## orthorhombic elemental iodine
vdW-DF2 results
longitudinal sound speed: 2.05 km s⁻¹
shear wave velocity: 1.15 km s⁻¹
ΘD: 93.0 K
experimental value: Debye temperature 105 K (from measurements near half the Debye temperature)

## trirutile-type nickel tantalate
revPBE+D3 results
remark: D3 may have made this false
longitudinal sound speed: 6.08 km s⁻¹
shear wave velocity: 3.17 km s⁻¹
ΘD: 457 K

## beta-carborundum
r2SCAN+rVV10 results
longitudinal sound speed: 12.4 km s⁻¹
shear wave velocity: 7.93 km s⁻¹
ΘD: 1181 K
experimental value: longitudinal speed of sound 11.2 km/s (cubic), Debye temperature 1200 K (3C, 300 K); SiC (phase not stated): transverse speed of sound 7485 m/s, or 7.485 km/s (ceramic)

## CsCl-type TmCd (Pm-3m)
revPBE results
longitudinal sound speed: 3.21 km s⁻¹
shear wave velocity: 1.74 km s⁻¹
ΘD: 191 K

## rutile-type nickel difluoride
rVV10 results
longitudinal sound speed: 5.96 km s⁻¹
shear wave velocity: 2.77 km s⁻¹
ΘD: 399 K
experimental value: longitudinal speed of sound 6.147 km/s (rutile, 300 K, isotropic Hill average from single-crystal elastic constants, ultrasonic pulse), transverse speed of sound 3.088 km/s (rutile, 300 K, isotropic Hill average from single-crystal elastic constants, ultrasonic pulse), Debye temperature 461.9 K (rutile, 300 K, from elastic constants, from Hill average sound velocities at room temperature, ultrasonic pulse)

## tetragonal RhTi
vdW-DF2 results
longitudinal sound speed: 5.16 km s⁻¹
shear wave velocity: 2.11 km s⁻¹
ΘD: 282 K
experimental value: RhTi (phase not stated): Debye temperature 383 K (calorimetric)

## PbSe2Ta (P-6m2)
vdW-DF2 results
longitudinal sound speed: 3.06 km s⁻¹
shear wave velocity: 1.58 km s⁻¹
ΘD: 166 K
experimental value: Debye temperature 144 K (single crystal, calorimetric, low-temperature heat capacity)

## PbF2 (Fm-3m)
vdW-DF3-opt2 results
longitudinal sound speed: 3.66 km s⁻¹
shear wave velocity: 1.72 km s⁻¹
ΘD: 222 K
experimental value: longitudinal speed of sound 3.43 km/s (fluorite, polycrystal), transverse speed of sound 1.7 km/s (fluorite, single crystal, 298 K, Hill average of single-crystal constants, resonance), Debye temperature 218.8 K (fluorite, 298 K, from elastic constants, from room-temperature elastic constants, Hill average, resonance)

## monoclinic gallium(II) telluride (C2/m)
BEEF-vdW results
longitudinal sound speed: 2.17 km s⁻¹
shear wave velocity: 1.29 km s⁻¹
ΘD: 110 K
experimental value: Debye temperature 158 K (monoclinic)

## rutile CrO2 (P42/mnm)
vdW-DF-cx results
longitudinal sound speed: 9.01 km s⁻¹
shear wave velocity: 4.80 km s⁻¹
ΘD: 741 K

## rock-salt sodium iodide
RPBE results
longitudinal sound speed: 2.57 km s⁻¹
shear wave velocity: 1.46 km s⁻¹
ΘD: 144 K
experimental value: longitudinal speed of sound 2.731 km/s (NaCl structure, polycrystal, derived from elastic constants and density, VRH average), transverse speed of sound 1.518 km/s (NaCl structure, polycrystal, derived from elastic constants and density, VRH average), Debye temperature 164 K (calorimetric, near 0 K, from T^3 law)

## As2EuIn2 (P6_3/mmc)
RPBE results
longitudinal sound speed: 3.48 km s⁻¹
shear wave velocity: 2.05 km s⁻¹
ΘD: 218 K

## Au (Fm-3m)
RPBE results
longitudinal sound speed: 2.84 km s⁻¹
shear wave velocity: 0.952 km s⁻¹
ΘD: 121 K
experimental value: longitudinal speed of sound 3240 m/s (293 K, hard-drawn), transverse speed of sound 1200 m/s (293 K, hard drawn), Debye temperature 165 K (compiled low-temperature limit)

## magnesium aluminum oxide spinel (Fd-3m)
GGA-PBEsol results
longitudinal sound speed: 9.50 km s⁻¹
shear wave velocity: 5.25 km s⁻¹
ΘD: 810 K
experimental value: longitudinal speed of sound 9.93 km/s (spinel, isotropic polycrystalline average), transverse speed of sound 5.471 km/s (spinel, single crystal, 298 K, Hill average from single-crystal elastic constants, ultrasonic pulse), Debye temperature 850 K (spinel, single crystal)

## GdRh (Pm-3m)
optB86b-vdW results
longitudinal sound speed: 3.74 km s⁻¹
shear wave velocity: 1.61 km s⁻¹
ΘD: 199 K
experimental value: Debye temperature 198 K (CsCl type, polycrystal, calorimetric, heat pulse calorimetry)

## tetraboron carbide (B4C) (Cm)
r2SCAN+D3 results
longitudinal sound speed: 14.4 km s⁻¹
shear wave velocity: 9.13 km s⁻¹
ΘD: 1546 K
experimental value: B4C (R-3m): longitudinal speed of sound 13.3 km/s, transverse speed of sound 8.75 km/s (ceramic, hot pressed, 97% purity, 99% dense, average of seven samples, ultrasonic pulse-echo); B4C (rhombohedral, R-3m): Debye temperature 1300 K